{"formula": "IrAsTe", "sg": "Pca21", "xc": "HSE06 hybrid DFT", "ΔH_f [eV atom⁻¹]": -0.66}
{"formula": "monoclinic Ba₂LuBiAu₂Te₆", "sg": "No. 12", "xc": "DFT (PBEsol)", "remark": "without LO-TO splitting", "highest phonon wavenumber at q = 0 (without LO–TO splitting) [cm^-1]": 139}
{"formula": "rhombohedral Li₃AuCl₄", "sg": "No. 160", "xc": "r2SCAN meta-GGA", "volume [Å3/atom]": 21.3}
{"formula": "trigonal MoRu", "sg": "No. 164", "xc": "r2SCAN+SOC", "average DOS within approximately ±0.2 eV of the Fermi level [states/eV per atom]": 0.992}
{"formula": "orthorhombic Cr₅Fe₃", "sg": "No. 65", "xc": "DFT (PBEsol)", "Poisson's ratio (Voigt–Reuss–Hill average)": 0.298, "longitudinal sound velocity v_l (polycrystalline) [km s⁻¹]": 7.145, "v_t (polycrystal) [km s⁻¹]": 3.835, "Debye characteristic temperature from elastic data [K]": 574.2}
{"formula": "Ir5CoAl4", "sg": "P4/mmm", "case": "+1% biaxial strain in the (001) plane", "xc": "DFT-LDA", "magnetization M [μ_B/atom]": 0.27}
{"formula": "AlCo3", "sg": "Pm-3m", "case": "+3% biaxial strain in the (001) plane, other dimensions held", "xc": "DFT (PBEsol)", "μ_orb of the most magnetic element [Bohr magnetons]": 0.093, "strain energy [meV per atom]": 23.91, "mean in-plane stress σ_∥ (positive = tensile) [GPa]": 10.91}
{"formula": "tetragonal Mn₃Fe₇Ni₂Pd₂", "sg": "No. 99", "xc": "GAM", "remark": "doubtful: it includes the strain energy of another functional's geometry", "ΔH_f [eV atom⁻¹]": 0.21}
{"formula": "tetragonal Co₄Pt₅Zn", "sg": "No. 123", "xc": "PET-OMat-S (machine-learned potential)", "elastic stiffness coefficient c44 [GPa]": 98.44, "Poisson's ratio (Voigt–Reuss–Hill average)": 0.290, "longitudinal sound velocity v_l (polycrystalline) [km s⁻¹]": 4.332, "v_t (polycrystal) [km s⁻¹]": 2.357, "Debye characteristic temperature from elastic data [K]": 327.1}
{"formula": "tetragonal TiAu₄", "sg": "No. 87", "case": "+0.5% uniaxial strain along [100]", "xc": "HSE06 hybrid DFT", "volume [Å3/atom]": 16.9}
{"formula": "monoclinic KSbF₄", "sg": "No. 5", "xc": "DFT (PBEsol)", "volume [Å3/atom]": 17.9, "observed": "KSbF4 (Pmmn): volume = 17.79 Å³/atom (diffraction)"}
{"formula": "RhAlCu2", "sg": "Pmm2", "case": "-2% biaxial strain in the (001) plane", "xc": "optPBE-vdW", "average DOS within approximately ±0.2 eV of the Fermi level [states/eV per atom]": 0.425, "strain energy [meV per atom]": 8.580, "mean in-plane stress σ_∥ (positive = tensile) [GPa]": -5.041}